First-principles data

Sr2Sn3Bi3 (P-62m)
functional: r2SCAN+rVV10
Bi-site Vzz: -27.2 ×10²¹ V/m²
asymmetry parameter of the electric field gradient at Bi: 0.31
magnitude of e²qQ/h at the Bi site: 277 MHz
highest-frequency Bi NQR line: 45.8 MHz

CaSbAsO6 (P-31c)
functional: r²SCAN
Ca-site Vzz: -1.56 ×10²¹ V/m²
asymmetry parameter of the electric field gradient at Ca: 0.00
magnitude of e²qQ/h at the Ca site: 1.54 MHz
highest-frequency Ca NQR line: 0.329 MHz
Sb-site Vzz: 5.86 ×10²¹ V/m²
asymmetry parameter of the electric field gradient at Sb: 0.00

RbK2Ag3P2 (R-3m)
functional: r2SCAN+rVV10
Rb-site Vzz: -2.13 ×10²¹ V/m²
asymmetry parameter of the electric field gradient at Rb: 0.00
magnitude of e²qQ/h at the Rb site: 6.89 MHz
highest-frequency Rb NQR line: 3.45 MHz
K-site Vzz: 0.36 ×10²¹ V/m²
asymmetry parameter of the electric field gradient at K: 0.00

Y3Bi2Sb (P-3m1)
functional: r2SCAN+rVV10
Bi-site Vzz: 0.32 ×10²¹ V/m²
asymmetry parameter of the electric field gradient at Bi: 0.00
magnitude of e²qQ/h at the Bi site: 3.29 MHz
highest-frequency Bi NQR line: 0.549 MHz
Sb-site Vzz: -0.51 ×10²¹ V/m²
asymmetry parameter of the electric field gradient at Sb: 0.00

strontium carbonate (P21/m)
functional: r²SCAN
Sr-site Vzz: -3.04 ×10²¹ V/m²
asymmetry parameter of the electric field gradient at Sr: 0.86
magnitude of e²qQ/h at the Sr site: 22.4 MHz
highest-frequency Sr NQR line: 3.50 MHz
C-site Vzz: 3.06 ×10²¹ V/m²
asymmetry parameter of the electric field gradient at C: 0.01
experimental value: SrCO3 (Pnma): field gradient asymmetry 0.16 (for Sr, by nuclear magnetic resonance, on a powder), quadrupole coupling 8.4 MHz (for Sr, for ⁸⁷Sr, by nuclear magnetic resonance, on a powder)

Ni3RhS6 (R3)
functional: r²SCAN
Rh-site Vzz: 0.31 ×10²¹ V/m²
asymmetry parameter of the electric field gradient at Rh: 0.00

Ca2Ir3GaGe4 (P-4m2)
functional: r²SCAN
Ca-site Vzz: 1.52 ×10²¹ V/m²
asymmetry parameter of the electric field gradient at Ca: 0.26
magnitude of e²qQ/h at the Ca site: 1.50 MHz
highest-frequency Ca NQR line: 0.318 MHz
Ga-site Vzz: -1.90 ×10²¹ V/m²
asymmetry parameter of the electric field gradient at Ga: 0.00

CaZnCoF6 (P-31c)
functional: r2SCAN+U
F-site Vzz: -6.01 ×10²¹ V/m²
asymmetry parameter of the electric field gradient at F: 0.14